Within HSE06, Rb₂ZrO₃ (C2/m) is found to have a theoretical least direct gap of 5.01 eV. K₃NbS₄ (I4̄3m) was studied in HSE06, where its theoretical least direct gap equals 3.17 eV, its density equals 2.36 g/cm³ and its energy above competing phases equals 36 meV/atom. BiB3O6 (R3) was studied in HSE06, where its theoretical least direct gap equals 6.55 eV, its theoretical band gap with spin-orbit coupling equals 5.42 eV, its density equals 4.48 g/cm³ and its energy above competing phases equals 36 meV/atom. When BiB3O6 (C2) is measured, the band gap is 4.55 eV (single crystal). When BiB3O6 (C2) is measured, the density is 4.9 g/cm³. Within HSE06, Rb₂PtP₂ (Cmcm) is found to have a theoretical least direct gap of 1.54 eV. Within HSE06, double perovskite Na₂LiAlH₆ is found to have a theoretical least direct gap of 3.91 eV. Within HSE06, CaAlGeH (P3m1) is found to have a theoretical least direct gap of 1.79 eV, a density of 3.28 g/cm³ and an energy above competing phases of -1 meV/atom. Within HSE06, Th(CN₂)₂ (I4/mmm) is found to have a theoretical least direct gap of 3.74 eV. Within HSE06, LaScO₃ (Imma) is found to have a theoretical least direct gap of 5.57 eV. In the lab, LaScO3 (Pnma) shows a band gap of 6.0 eV (onset of optical conductivity). Within HSE06, CsK4LiSb2 (P63/mmc) is found to have a theoretical least direct gap of 1.21 eV. Within HSE06, LuCuS₂ (Pnma) is found to have a theoretical least direct gap of 2.77 eV. Within r2SCANh, KAu₃S₂ (P3̄m1) is found to have a theoretical least direct gap of 3.01 eV and a density of 6.99 g/cm³. K2SiH6 (P63mc) was studied in HSE06, where its theoretical least direct gap equals 3.39 eV.